1. Al4P2AsSb (Pmm2), -1% [010] uniaxial strain: SevenNet-l3i5 (machine-learned potential) (remark: without LO-TO splitting) top optical phonon 380 cm-1
2. Ga3AlPBi3 (Cm): PET-MAD-S 1.6 (machine-learned potential) (remark: without LO-TO splitting) top optical phonon 391 cm-1
3. CdHgBr4 (P-4m2), biaxially strained by +1.5% in the (001) plane: PBE+D3(BJ) (remark: without LO-TO splitting) top optical phonon 183 cm-1
4. GaAlN2 (P4/mmm): MACE-MPA-0 (machine-learned potential) (remark: without LO-TO splitting) top optical phonon 626 cm-1
5. NaMgSb (P4/nmm), biaxially strained by -2.4% in the (001) plane: SevenNet-l3i5 (machine-learned potential) (remark: without LO-TO splitting) top optical phonon 228 cm-1
6. InGaPAs (R3m), -0.75% [0001] uniaxial strain: GFN1-xTB (tight binding) (remark: without LO-TO splitting) top optical phonon 323 cm-1
7. PdAuAgIn (F-43m): MACE-MPA-0 (machine-learned potential) (remark: without LO-TO splitting) top optical phonon 140 cm-1
8. WMoS4, sheet, +3% uniaxial strain in its plane, at right angles to a shortest lattice vector: GGA-PBEsol (remark: without LO-TO splitting) top optical phonon 454 cm-1
9. Ta4Co7Ge6 (Im-3m): MACE-MPA-0 (machine-learned potential) (remark: without LO-TO splitting) top optical phonon 295 cm-1
10. Sn3Si5 (P-43m), +2.4% [111] uniaxial strain, lateral dimensions fixed: GFN1-xTB (tight binding) (remark: without LO-TO splitting) top optical phonon 420 cm-1
11. NbTe2 (P6_3/mmc): PBE+D3(BJ) (remark: without LO-TO splitting) top optical phonon 265 cm-1; vs measured: NbTe2 (monoclinic distorted 1T, C2/m): highest zone-centre phonon = 254.1 cm⁻¹ (Raman spectroscopy)
12. InFeO3 (Pm-3m): SevenNet-0 (machine-learned potential) (remark: without LO-TO splitting) top optical phonon 597 cm-1
13. ZrSiO4 (C2/m): MACE-MPA-0 (machine-learned potential) (remark: without LO-TO splitting) top optical phonon 1004 cm-1; vs measured: ZrSiO4 (zircon, tetragonal, I41/amd): highest zone-centre phonon = 1008 cm⁻¹ (Raman spectroscopy)
14. cubic ZrO2: r2SCAN meta-GGA (remark: without LO-TO splitting) top optical phonon 574 cm-1; vs measured: ZrO2 (monoclinic, P21/c): highest zone-centre phonon = 753 cm⁻¹ (powder, Raman spectroscopy)
15. NbP (P-6m2), biaxially strained by +1.5% in the (0001) plane: PET-OMAD-S (machine-learned potential) (remark: without LO-TO splitting) top optical phonon 359 cm-1; vs measured: unstrained NbP (I41md): highest zone-centre phonon = 391 cm⁻¹ (single crystal, Raman at room temperature)
16. Ta3NbC4 (Pm-3m), biaxially strained by +0.8% in the (001) plane: SevenNet-l3i5 (machine-learned potential) (remark: without LO-TO splitting) top optical phonon 536 cm-1
17. PdNi2 (P-3m1): EAM (force field) (remark: without LO-TO splitting) top optical phonon 259 cm-1
18. Zr2TiNiSi4 (Pm): GGA-PBE (remark: without LO-TO splitting) top optical phonon 418 cm-1
19. KGaSe2 (I-42d): GGA-PBE (remark: without LO-TO splitting) top optical phonon 237 cm-1
20. SnSi4C5 (I-4): PET-OMat-S (machine-learned potential) (remark: without LO-TO splitting) top optical phonon 802 cm-1
21. HfPdSi (Pnma), at 15 GPa: GGA-PBE (remark: without LO-TO splitting) top optical phonon 395 cm-1
22. 2H-MoTe2 (P6_3/mmc), biaxially strained by -2% in the (0001) plane: DFT-LDA (remark: without LO-TO splitting) top optical phonon 295 cm-1; vs measured: unstrained MoTe2 (P63/mmc): highest zone-centre phonon = 290 cm⁻¹ (micro-Raman)
23. rocksalt TiN (Fm-3m): GGA-PBEsol (remark: without LO-TO splitting) top optical phonon 535 cm-1
24. InVC2 (R3m): PET-OMat-S (machine-learned potential) (remark: without LO-TO splitting) top optical phonon 812 cm-1